Crystal & Space group & System & experiment & Functional & Remark & Result \\
\hline
ZnO & F-43m & -2% biaxial strain in the (111) plane & - & DFT (PBE) & - & E(ε) − E(0) 8.300 meV atom⁻¹; average in-plane normal stress (+ tensile, − compressive) -4.681 GPa \\
NbWTe4 & - & sheet & - & DFT-LDA & - & work function 5.19 eV \\
Rh$_4$V$_4$Si$_6$Ge & I4/mmm, no. 139 & - & - & DFT (PBE) & - & ΔE$_f$ -0.52 eV per atom \\
ScCu2GaO4 & C2/m & on the lattice of ScCu2InO4 & - & DFT (PBE) & - & computed bandgap energy 0.94 eV \\
CdMnSe$_2$ & P3m1, no. 156 & - & - & r²SCAN+rVV10 & doubtful: it includes the strain energy of another functional's geometry & ΔE$_f$ -0.79 eV per atom \\
PtBi$_4$ & P4/nbm, no. 125 & - & - & DFT (PBE) & - & unit-cell parameter a 6.714 Å; c-axis length 6.397 Å; ρ$_{calc}$ 11.88 g/cm³; average nearest-neighbor distance ⟨d$_{NN}$⟩ 2.955 Å \\
PbSi$_7$C$_8$ & P3m1, no. 156 & - & - & GFN1-xTB (tight binding) & - & harmonic mean of the directional hole effective masses 1.603 m_e \\
ordered Zr$_{0.5}$Hf$_{0.5}$O$_2$ & P-4m2, no. 115 & +2% isotropic strain within the (001) plane & - & PET-MAD-S 1.6 (machine-learned potential) & - & average volume per atom 11.6 Å³/atom \\
AsNbO4 & P-1 & - & - & DFT (r2SCAN) & - & ρ$_{calc}$ 4.650 g/cm³; average nearest-neighbor distance ⟨d$_{NN}$⟩ 1.811 Å; unit-cell parameter a 5.439 Å; unit cell dimension b 7.596 Å; c-axis length 8.229 Å; first-shell ⟨d⟩ at the As site 2.430 Å \\
Li2Zn2GaSb & Pm & -1.2% biaxial strain in the (001) plane & - & r²SCAN+rVV10 & - & average DOS within approximately ±0.4 eV of the Fermi level 0.151 states/eV per atom \\
ordered MoSe$_{0.5}$S$_{1.5}$ & - & two-dimensional (2D) nanosheet, +2.4% uniaxial strain along the shortest lattice vector & - & DFT (PBE) & doubtful & electron affinity 4.11 eV \\
PbZnSe$_2$ & R-3m, no. 166 & -3.6% isotropic strain within the (0001) plane & - & revPBE+D3(BJ) & - & E(ε) − E(0) 18.73 meV atom⁻¹; average in-plane normal stress (+ tensile, − compressive) -3.747 GPa \\
magnesium metagermanate & C2/m, no. 12 & -0.75% strain applied along the [100] axis & - & DFT (PBE) & - & longest Ge bond length in the first coordination shell 1.841 Å; mean strain normal to the load axis 0.148 % \\
SrPd$_2$As$_2$ & I4/mmm, no. 139 & - & - & DFT (PBE) & - & average DOS within approximately ±0.2 eV of the Fermi level 0.407 states/eV per atom \\
24R-carborundum & - & +1.2% isotropic strain within the (0001) plane & - & MACE-MPA-0 (machine-learned potential) & - & E(ε) − E(0) 5.351 meV atom⁻¹; average in-plane normal stress (+ tensile, − compressive) 6.647 GPa \\
niobium monophosphide & Pnma, no. 62 & - & - & DFT (PBE) & doubtful: it includes the strain energy of another functional's geometry & ΔE$_f$ -0.89 eV per atom \\
CrCoNi$_2$B$_4$ & Pm, no. 6 & +0.75% isotropic strain within the (001) plane & - & DFT-LDA & - & average DOS within approximately ±0.2 eV of the Fermi level 0.484 states/eV per atom \\
ordered Hf$_{0.8}$Ti$_{0.2}$Se$_2$ & - & two-dimensional (2D) nanosheet, biaxial strain ε$_∥$ = -1% & - & DFT (PBEsol) & - & work function 5.24 eV \\
beta-bismuth(I) iodide & - & - & volume 39.78 Å³/atom (diffraction) & PET-OMat-S+D3(BJ) (machine-learned potential) & - & average volume per atom 39.3 Å³/atom \\
ordered Hf$_{0.25}$Zr$_{0.75}$S$_2$ & C222, no. 21 & - & - & DFT-LDA & - & ΔE$_f$ -1.59 eV per atom \\
ZrSnSe$_4$ & - & two-dimensional (2D) nanosheet, biaxial strain ε$_∥$ = -2.4% & - & PET-OMat-S (machine-learned potential) & without LO-TO splitting & highest optical phonon frequency at Γ 258 cm-1 \\
MnP-type palladium monosilicide & Pnma, no. 62 & - & volume 14.51 Å³/atom (diffraction) & PET-MAD-S 1.6 (machine-learned potential) & - & average volume per atom 14.7 Å³/atom \\
cubic cesium metaniobate & - & - & - & DFT (r2SCAN) & doubtful: it includes the strain energy of another functional's geometry & ΔE$_f$ -2.52 eV per atom \\
CdPbS$_2$ & P-4m2, no. 115 & fixed CdHgS$_2$ cell & - & HSE06@PBE & - & computed E$_g$ (direct) 1.628 eV \\